CaHfCd6 (space group P4/mmm, no. 123) (-0.8% uniaxial strain along [100]) was studied in DFT (PBEsol), where its lattice constant c equals 4.527 Å, its crystallographic density D_x equals 8.577 g cm⁻³, its nearest-neighbor distance averaged over all atoms equals 3.015 Å, its shortest Ca–neighbor distance in the first coordination shell equals 3.076 Å, its distance from Ca to its farthest first-shell neighbor equals 3.210 Å and its average Poisson strain equals 0.191 %.
Within DFT (PBE), indium (In) (space group R-3m, no. 166) (remark: doubtful) is found to have a lattice constant c of 7.436 Å.
Ba2TiRuO6 (space group P4/mmm, no. 123) (+0.5% biaxial strain in the (100) plane) was studied in DFT (PBE), where its lattice constant c equals 8.158 Å, its crystallographic density D_x equals 6.543 g cm⁻³, its nearest-neighbor distance averaged over all atoms equals 2.174 Å, its shortest Ti–neighbor distance in the first coordination shell equals 2.001 Å, its distance from Ti to its farthest first-shell neighbor equals 2.019 Å and its (100) out-of-plane strain equals -0.430 %.
InY2AlN4 (space group P-4m2, no. 115) (-1% uniaxial strain along [100]) was studied in DFT (PBE), where its lattice constant c equals 8.797 Å, its crystallographic density D_x equals 5.122 g cm⁻³, its nearest-neighbor distance averaged over all atoms equals 2.132 Å, its shortest Al–neighbor distance in the first coordination shell equals 1.955 Å, its distance from Al to its farthest first-shell neighbor equals 1.970 Å and its average Poisson strain equals 0.519 %.
Within PBE+D3(BJ), AlGa5N6 (space group P-6m2, no. 187) (remark: doubtful) is found to have a lattice constant c of 17.62 Å.
MnCo7 (space group P4/mmm, no. 123) (+4.5% uniaxial strain along [100]) was studied in DFT (PBEsol), where its lattice constant c equals 6.841 Å, its crystallographic density D_x equals 9.237 g cm⁻³, its nearest-neighbor distance averaged over all atoms equals 2.406 Å, its shortest Mn–neighbor distance in the first coordination shell equals 2.424 Å, its distance from Mn to its farthest first-shell neighbor equals 2.500 Å and its average Poisson strain equals -1.179 %.
Within DFT (PBEsol), Sr2CdFeO4 (space group I4/mmm, no. 139) (-2.4% biaxial strain in the (100) plane) is found to have a lattice constant c of 6.536 Å, a crystallographic density D_x of 6.219 g cm⁻³, a nearest-neighbor distance averaged over all atoms of 2.092 Å, a shortest Cd–neighbor distance in the first coordination shell of 2.218 Å, a distance from Cd to its farthest first-shell neighbor of 2.218 Å and a (100) out-of-plane strain of 1.150 %.
Ag2CeAs2 (space group P-3m1, no. 164) (-1.5% biaxial strain in the (10-10) plane) was studied in DFT (PBE), where its lattice constant c equals 6.728 Å, its crystallographic density D_x equals 7.638 g cm⁻³, its nearest-neighbor distance averaged over all atoms equals 2.728 Å, its shortest As–neighbor distance in the first coordination shell equals 2.678 Å, its distance from As to its farthest first-shell neighbor equals 2.951 Å and its (10-10) out-of-plane strain equals 1.230 %.
Within DFT (PBE), ordered Cd0.5Hg0.5S (space group R3m, no. 160) (-0.5% uniaxial strain along [11-20]) is found to have a lattice constant c of 20.63 Å, a crystallographic density D_x of 5.929 g cm⁻³, a nearest-neighbor distance averaged over all atoms of 2.574 Å, a shortest Cd–neighbor distance in the first coordination shell of 2.568 Å, a distance from Cd to its farthest first-shell neighbor of 2.572 Å and an average Poisson strain of 0.175 %.
Within r2SCAN+D3(BJ), PtTe (space group R-3m, no. 166) (-2.4% biaxial strain in the (10-10) plane) is found to have a lattice constant c of 19.68 Å, a crystallographic density D_x of 12.07 g cm⁻³, a nearest-neighbor distance averaged over all atoms of 2.591 Å, a shortest Pt–neighbor distance in the first coordination shell of 2.591 Å, a distance from Pt to its farthest first-shell neighbor of 2.728 Å and a (10-10) out-of-plane strain of 2.223 %. In experiments on unstrained PtTe (R-3m), a = 3.958, c = 19.819 Å (295 K, powder X-ray diffraction).
Within DFT (PBEsol), ordered Ba0.5Sr0.5O (space group R-3m, no. 166) (-2.4% biaxial strain in the (11-20) plane) is found to have a lattice constant c of 18.07 Å, a crystallographic density D_x of 5.814 g cm⁻³, a nearest-neighbor distance averaged over all atoms of 2.568 Å, a shortest Ba–neighbor distance in the first coordination shell of 2.667 Å, a distance from Ba to its farthest first-shell neighbor of 2.710 Å and a (11-20) out-of-plane strain of 1.932 %.
WRuN (space group P4/nmm) (-1.2% uniaxial strain along [100]) was studied in r2SCAN meta-GGA, where its lattice constant c equals 8.749 Å, its crystallographic density D_x equals 14.46 g cm⁻³, its nearest-neighbor distance averaged over all atoms equals 2.297 Å, its shortest N–neighbor distance in the first coordination shell equals 2.110 Å, its distance from N to its farthest first-shell neighbor equals 2.226 Å and its average Poisson strain equals 0.363 %.
Hf3TiAl2C2 (space group P3m1, no. 156) (+1.5% biaxial strain in the (10-10) plane) was studied in r2SCAN meta-GGA, where its lattice constant c equals 14.38 Å, its crystallographic density D_x equals 8.450 g cm⁻³, its nearest-neighbor distance averaged over all atoms equals 2.404 Å, its shortest Hf–neighbor distance in the first coordination shell equals 2.236 Å, its distance from Hf to its farthest first-shell neighbor equals 2.264 Å and its (10-10) out-of-plane strain equals -0.622 %.
Cs2ZrF4Cl2 (space group P4/mmm, no. 123) was studied in DFT (PBE) (remark: doubtful), where its lattice constant c equals 12.60 Å.
Within r2SCAN meta-GGA, Ni2Cu3Al3 (space group C2/m, no. 12) (+1.5% biaxial strain in the (010) plane) (remark: doubtful) is found to have a lattice constant c of 6.289 Å, a shortest Ni–neighbor distance in the first coordination shell of 2.418 Å and a distance from Ni to its farthest first-shell neighbor of 2.850 Å.
Within r2SCAN meta-GGA, RuRh (space group R-3m, no. 166) (-0.75% biaxial strain in the (11-20) plane) is found to have a lattice constant c of 13.12 Å, a crystallographic density D_x of 12.53 g cm⁻³, a nearest-neighbor distance averaged over all atoms of 2.663 Å, a shortest Ru–neighbor distance in the first coordination shell of 2.663 Å, a distance from Ru to its farthest first-shell neighbor of 2.687 Å and a (11-20) out-of-plane strain of 0.432 %.
TaWCo6 (space group P-6m2, no. 187) (+1.2% uniaxial strain along [11-20]) was studied in DFT (PBEsol), where its lattice constant c equals 4.068 Å, its crystallographic density D_x equals 13.02 g cm⁻³, its nearest-neighbor distance averaged over all atoms equals 2.462 Å, its shortest Co–neighbor distance in the first coordination shell equals 2.411 Å, its distance from Co to its farthest first-shell neighbor equals 2.715 Å and its average Poisson strain equals -0.324 %.
GaAl2 (space group P-3m1, no. 164) (-2.4% biaxial strain in the (0001) plane) was studied in DFT (PBEsol) (remark: doubtful: the k-mesh, or the interpolation on it, may be too coarse), where its lattice constant c equals 7.285 Å, its crystallographic density D_x equals 4.166 g cm⁻³, its nearest-neighbor distance averaged over all atoms equals 2.795 Å, its shortest Ga–neighbor distance in the first coordination shell equals 2.795 Å, its distance from Ga to its farthest first-shell neighbor equals 2.928 Å and its (0001) out-of-plane strain equals 3.540 %.
Within DFT (PBE), gold(I) bromide (AuBr) (space group I4_1/amd, no. 141) (at 6 GPa) (remark: doubtful) is found to have a lattice constant c of 9.158 Å, a nearest-neighbor distance averaged over all atoms of 2.449 Å, a shortest Br–neighbor distance in the first coordination shell of 2.449 Å and a distance from Br to its farthest first-shell neighbor of 2.449 Å. Measurements on AuBr (I41/amd) at ambient pressure find a = 6.94, c = 9.252 Å (diffraction).
Within DFT-LDA, potassium bifluoride (KHF2) (space group I4/mcm, no. 140) (+1.5% uniaxial strain along [100]) is found to have a lattice constant c of 6.481 Å, a crystallographic density D_x of 2.659 g cm⁻³, a nearest-neighbor distance averaged over all atoms of 1.519 Å, a shortest F–neighbor distance in the first coordination shell of 1.144 Å, a distance from F to its farthest first-shell neighbor of 1.144 Å and an average Poisson strain of -0.490 %. As measured, unstrained KHF2 (tetragonal, I4/mcm) has a = 5.67, c = 6.81 Å. As measured, unstrained KHF2 (α, I4/mcm) has a density of 2.37 g/cm³ (relative density).
Within DFT (PBEsol), LaYAl2O6 (space group I-42m, no. 121) (-1.2% uniaxial strain along [100]) is found to have a lattice constant c of 7.575 Å, a crystallographic density D_x of 6.044 g cm⁻³, a nearest-neighbor distance averaged over all atoms of 1.991 Å, a shortest Al–neighbor distance in the first coordination shell of 1.887 Å, a distance from Al to its farthest first-shell neighbor of 1.895 Å and an average Poisson strain of 0.279 %.
Hf2ZrTiO8 (space group I-4, no. 82) (+1.2% biaxial strain in the (100) plane) was studied in DFT (PBEsol), where its lattice constant c equals 10.48 Å, its crystallographic density D_x equals 7.871 g cm⁻³, its nearest-neighbor distance averaged over all atoms equals 1.968 Å, its shortest Ti–neighbor distance in the first coordination shell equals 1.828 Å, its distance from Ti to its farthest first-shell neighbor equals 1.893 Å and its (100) out-of-plane strain equals -0.903 %.
Mo6Al7 (space group R-3m) (-0.8% uniaxial strain along [11-20]) was studied in DFT (PBEsol), where its lattice constant c equals 26.34 Å, its crystallographic density D_x equals 6.690 g cm⁻³, its nearest-neighbor distance averaged over all atoms equals 2.530 Å, its shortest Al–neighbor distance in the first coordination shell equals 2.453 Å, its distance from Al to its farthest first-shell neighbor equals 2.982 Å and its average Poisson strain equals 0.179 %.
Within PBE+D3(BJ), SnSb2O6 (space group R3, no. 146) (+1.5% uniaxial strain along [11-20]) is found to have a lattice constant c of 14.74 Å, a crystallographic density D_x of 5.623 g cm⁻³, a nearest-neighbor distance averaged over all atoms of 2.043 Å, a shortest Sn–neighbor distance in the first coordination shell of 2.056 Å, a distance from Sn to its farthest first-shell neighbor of 2.226 Å and an average Poisson strain of -0.650 %.